Ca$_2$AlSn in P2$_1$/m by r2SCAN -> plasma frequency 2.57 eV, rms Fermi velocity 4.42 ×10⁵ m/s, resistivity times mean free path 35.1 ×10⁻¹⁶ Ω m², lowest plasma frequency 1.57 eV, highest plasma frequency 3.36 eV, resistivity times mean free path along best axis 22.9 ×10⁻¹⁶ Ω m²
SrNiGa$_3$ in Cmcm by r2SCAN -> field gradient Vzz (Sr) 1.60 ×10²¹ V/m², field gradient's asymmetry (Sr) 0.81, quadrupole coupling size (Sr) 11.8 MHz, highest NQR line (Sr) 1.86 MHz, field gradient Vzz (Ni) -1.81 ×10²¹ V/m², field gradient's asymmetry (Ni) 0.17
Tl$_2$Cu$_2$HfS$_4$ in C2/m by r2SCAN -> volume 21 Å³/atom
ThFe$_4$Al$_8$ in I4/mmm by r2SCAN -> formation energy -0.4 eV/atom
BaMnAgAs$_2$ in I$\bar{4}$m2 by r2SCAN -> absorption of a small sphere in water (400 to 700 nm) 11 μm²/μm³, absorption of a small sphere in water (700 to 1350 nm) 10 μm²/μm³
monoclinic iridium iodide IrI3 in C2/m by HSE06 -> calculated least direct gap 2.25 eV, calculated band gap with spin-orbit coupling 2.17 eV, calculated least direct gap with spin-orbit coupling 2.17 eV [experiment: band gap 1.49 eV (powder, 295 K, diffuse reflectance)]
Ac$_2$CrO$_6$ in C2/c by r2SCAN + spin-orbit coupling -> valence spin splitting 0.00 meV, valence spin splitting coefficient α 0.00 eV Å, conduction spin splitting 0.00 meV, conduction spin splitting coefficient α 0.00 eV Å
RbCeBr$_3$ in Pnma by r2SCAN+U -> electron effective mass 10.00 m_e
VAgZn2 in P4/mmm by r2SCAN -> field gradient Vzz (Zn) -2.26 ×10²¹ V/m², field gradient's asymmetry (Zn) 0.00, quadrupole coupling size (Zn) 6.67 MHz, highest NQR line (Zn) 2.00 MHz
NiNF in P$\bar{3}$m1 by r2SCAN+rVV10 -> energy above hull 152 meV/atom, cohesive energy 4.53 eV/atom, density 5.20 g/cm³
C11H13ClN2O5S in P-1 by r2SCAN+rVV10 -> field gradient Vzz (S) 2.77 ×10²¹ V/m², field gradient's asymmetry (S) 0.27, quadrupole coupling size (S) 4.64 MHz, highest NQR line (S) 2.35 MHz, field gradient Vzz (Cl) 35.0 ×10²¹ V/m², field gradient's asymmetry (Cl) 0.06
U$_3$Pd$_{20}$Si$_6$ in Fm$\bar{3}$m by r2SCAN -> electrons per atom (filled shells, Si 3p) 2.8, band centre from the Fermi level (filled shells, Si 3p) -4.44 eV
Ac2MgCrO6 in P21/c by r2SCAN+U -> hole mass (along b) 3.0 m_e, hole mass (at 9° from a) 3.8 m_e, hole mass (at 9° from the normal to the ab plane) 11 m_e
HfNiCu in Cmcm by r2SCAN -> formation energy -0.4 eV/atom
CaMg$_2$Cu in P4/nmm by r2SCAN -> plasma frequency 5.59 eV, rms Fermi velocity 7.22 ×10⁵ m/s, resistivity times mean free path 12.1 ×10⁻¹⁶ Ω m², lowest plasma frequency 5.58 eV, highest plasma frequency 5.60 eV, resistivity times mean free path along best axis 11.9 ×10⁻¹⁶ Ω m²
Pd$_3$Pt$_2$Sn$_2$ in C2/m by r2SCAN -> states at the Fermi level per eV per atom of its element (Pd 4d) 0.28, states at the Fermi level per eV per atom of its element (Pt 5d) 0.28, states at the Fermi level per eV per atom of its element (Sn 5s) 0.084, states at the Fermi level per eV per atom of its element (Sn 5p) 0.30
L10 Ni2FeGa in I4/mmm by r2SCAN -> volume 12 Å³/atom
Gd$_2$SnH$_2$ in I4/mmm by r2SCAN -> magnetic moment 0.0 μB/atom
In$_{12}$GaSn$_3$ in P4/mmm by r2SCAN -> unscreened plasma energy of free electrons 8.74 eV, least unscreened plasma energy over polarisations 7.97 eV, lowest plasmon 11.57 eV, plasmonic quality −ε1/ε2 at 633 nm 2.0, sunlight absorbed by an opaque piece 12 %, daylight through a 10 nm film 13 %
La$_3$Cu$_2$Si$_3$ in Cmcm by r2SCAN -> mean Bader basin volume (La) 23.4 Å³, mean Bader basin volume (Cu) 17.9 Å³, mean Bader basin volume (Si) 24.9 Å³
Sr$_4$Mo$_3$O$_{10}$ in Immm by HSE06 -> calculated band gap 0.0 eV
Ti$_5$AlPb$_2$ in I4/mcm by r2SCAN -> states at the Fermi level 0.80 per eV per atom
Sc$_3$PtGa$_2$AlGe$_2$ in Amm2 by r2SCAN -> mean Bader basin volume (Sc) 11.6 Å³, mean Bader basin volume (Pt) 28.0 Å³, mean Bader basin volume (Ga) 16.6 Å³, mean Bader basin volume (Al) 8.0 Å³, mean Bader basin volume (Ge) 26.4 Å³
Rh$_2$IrGa$_4$ in Cmmm by r2SCAN -> elastic constant (C11) 300 GPa, elastic constant (C12) 139 GPa, elastic constant (C13) 130 GPa, elastic constant (C22) 312 GPa, elastic constant (C23) 110 GPa, elastic constant (C33) 292 GPa